Simulation summary

CHGNet 0.3.0 (machine-learned potential) gives NaLiClI [R3m] (at 1 GPa) an average volume per atom of 24 A^3/atom.
PBE predicts that ScBi2AlO6 [P-6m2] has an average volume per atom of 14 A^3/atom.
PET-OMat-S (machine-learned potential) gives MnFe3 [P4/mmm] (+3% biaxial strain in the (100) plane) an average volume per atom of 12 A^3/atom.
CHGNet 0.3.0 (machine-learned potential) predicts that RuFe2Ni [P4/mmm] (+1% uniaxial strain along [001]) has an average volume per atom of 12 A^3/atom.
PBE predicts that fcc Cu has an average volume per atom of 12 A^3/atom. When it is measured, the volume is 11.79 Å³/atom (293 K, diffraction).
PBE+U gives Cu3Al3VO8 [R-3m] an average volume per atom of 10 A^3/atom.
PBEsol+D3 predicts that AlBiO3 [R-3] (remark: doubtful: it relaxed to a cell whose proportions differ from the given one's by over 8%) has an average volume per atom of 13 A^3/atom.
CHGNet 0.3.0 (machine-learned potential) predicts that cubic CsGeCl3 [Pm-3m] has an average volume per atom of 31 A^3/atom.